DFT results

Formula  Symmetry  Case  Method  Remark  Result  experiment
Bi2ZrSrO8  C2/m  -  SevenNet-l3i5 (machine-learned potential)  -  minimum optical phonon frequency ω_min at the Γ point (imaginary modes negative) 63.03 cm⁻¹  -
InBiAu2Cu  P3m1  -  BEEF-vdW  -  atomic volume 23 Å^3/atom  -
NbLi3S3Te  R3m  (0001)-plane biaxial strain: -2%  PBEsol  -  static dielectric constant κ 5  -
Co2ZrP2  P-3m1  -  WC  -  computed Eg 0.0 eV  -
B19 PtV  Pmma  uniaxial strain ∥ [001]: +4.5%  HSE06  without LO-TO splitting  highest Γ-point phonon frequency 236 cm⁻¹  -
Al2FeMn  P4/mmm  (100)-plane biaxial strain: +2%  MN12-SX  -  net spin moment 0.7 μB per atom  unstrained Al2FeMn (alloy, Pm-3m): saturation moment per atom 0.4725 μB (5 K, vibrating sample magnetometry)
Y2InCu3O6  C2/m  at 4 GPa  r2SCAN  -  static dielectric constant κ 10  -
ScLi2NaP2  P-3m1  -  r2SCAN  -  highest Gamma-point phonon wavenumber of the calculated cell 494.2 cm⁻¹  -
RbH2I  Pmmn  -  HISS  -  computed lowest direct band-gap energy E_dir 5.658 eV  -
PdNa2F6  P-3m1  5 GPa  HSE06  -  computed Eg 3.9 eV  -
L12 SnNi3  -  -  PBEsol  doubtful: two programs disagree under PBEsol  direction-averaged Drude plasma frequency 1.628 eV  -
Ni2CaSi  P63/mmc  -  SCAN  -  electronic DOS in a window of about ±0.2 eV centered on the Fermi energy 0.535 states/eV per atom  -
β-BeO  -  (100)-plane biaxial strain: -1.2%  Tersoff (force field)  -  atomic volume 8 Å^3/atom  unstrained BeO (P42/mnm): volume 6.97 Å³/atom (diffraction)
Rh2W  Cmcm  -  SevenNet-0 (machine-learned potential)  -  atomic volume 15 Å^3/atom  -
D1a Ni4Mo  -  -  r2SCAN  -  atomic volume 11 Å^3/atom  volume 11.66 Å³/atom (diffraction)
InTlSr2Br5Cl  P1  -  r2SCAN  -  atomic volume 38 Å^3/atom  -
CaRh3GaGe  P-6m2  -  PBEsol  -  minimum optical phonon frequency ω_min at the Γ point (imaginary modes negative) 62.43 cm⁻¹  -
InLi2Pt  P4/mmm  -  mBEEF  -  atomic volume 15 Å^3/atom  -
RhPd2Ni3Ca6  Immm  -  PET-OMat-S (machine-learned potential)  -  transverse wave speed cT in a polycrystalline solid 1.450 km/s; ΘD (elastic) 178.2 K  -
CrHf2N  R-3m  -  r2SCAN  -  theoretical density 10.94 g/cm^3; mean nearest-neighbor separation 2.434 Å; unit cell dimension a 3.170 Å; length of lattice vector c 22.14 Å; ⟨dNN⟩ (Hf site, 3-fold coordination) 2.241 Å  -
Zn5CdS3Se3  P3m1  -  HLE17  -  CBM effective mass 0.20 m₀  -
Al2PAs  R-3m  (0001)-plane biaxial strain: +2.4%  PBEsol  -  electronic DOS in a window of about ±0.2 eV centered on the Fermi energy 0.341 states/eV per atom; strain-induced change in total energy 8.243 meV per atom; average in-plane stress (σxx + σyy)/2 (tensile > 0) 3.227 GPa  -
Ba2PbF6  Immm  +0.8% biaxial strain in the (010) plane  HSE06  -  computed Eg 6.3 eV  -
Co2Sc3Mg  P4/mmm  -  HSE06  -  elastic constant C44 64.33 GPa; largest local spin magnetic moment μ_spin 1.609 μB; ν_VRH 0.190; polycrystalline longitudinal elastic wave velocity vl 5.845 km/s; transverse wave speed cT in a polycrystalline solid 3.615 km/s; ΘD (elastic) 445.2 K  -